Calculated properties

Formula	Symmetry	System	Functional	Remark	Calculated bandgap [eV]	observed
SiSe2	I-42d	-	HSE06+D3(BJ)	-	3.04	SiSe2 (phase not stated): band gap = 2.4 eV
ThNF	R-3m	-	PBEsol+SOC	-	2.11	band gap = 3.0 eV (approximate experimental value)
Ga4HgP4Se	R3m	cell parameters taken from HgGa4As4Se	HSEsol+SOC	-	0.84	-
TlLi2PO4	I-42m	[100] axis strained uniaxially by -0.5%	DFT-HSE06	-	4.51	-
In3GaAl2N6	P3m1	+1.2% biaxial strain in the (0001) plane	AM05	-	0.58	-
Zn4AsPN6	Cm	(010)-plane biaxial strain: +1%	DFT-HSE06	-	3.36	-
BiSb3Se2Te4	R3m	-	vdW-DF-cx	doubtful: the gap is so narrow that the bands may be crossed or inverted	0.12	-
ordered Mg0.2Hg0.8S0.8Se0.2	R3m	+1.6% biaxial strain in (0001), no Poisson relaxation	vdW-DF-cx	-	0.00	-
ordered Al0.5Ga1.5NAs	P3m1	-	r2SCAN-L	-	0.00	-
ordered RbMgAs0.5Sb0.5	P4mm	-	DFT (LDA)	-	0.75	-
SrHgO2	P63/mmc	on the lattice of CaHgO2	DFT-HSE06	-	3.84	-
cubic Mg2Si	-	-	DFT-PBEsol	doubtful: the gap is so narrow that the bands may be crossed or inverted	0.11	band gap = 0.77 eV (extrapolated to 0 K)
Ca3Sr3GeO8	C2/m	-	DFT-HSE06	-	3.55	-
Sr3CaMg2	P4/mmm	on the lattice of Ba3CaMg2	vdW-DF3-opt1	-	0.00	-
ordered Ga0.375Al0.625P	R3m	-	r2SCAN0+SOC	-	3.04	-
Al4AsSb3	Amm2	at 3 GPa	DD-RSH-CAM	-	1.13	-
CsRbTe	F-43m	-	DFT-HSE06	-	2.58	-
ZnHf2N	R-3m	-	DFT-HSE06	-	0.00	-
Ta3VNb2Ru2	Fmmm	-	DFT-HSE06	-	0.00	-
Mg2SrN2	P-3m1	[1-100] axis strained uniaxially by -0.75%	MN12-SX	-	3.06	-
VHfSi2O7	C2	-	DFT-HSE06	-	3.39	-
Zr2Ta2Cu	I4/mmm	-	DFT-HSE06	-	0.00	-
Ga3IrSr	I4mm	-	DFT-HSE06	-	0.00	-
K2GeClBr3	Immm	on the lattice of Rb2GeClBr3	DFT-PBEsol	-	1.10	-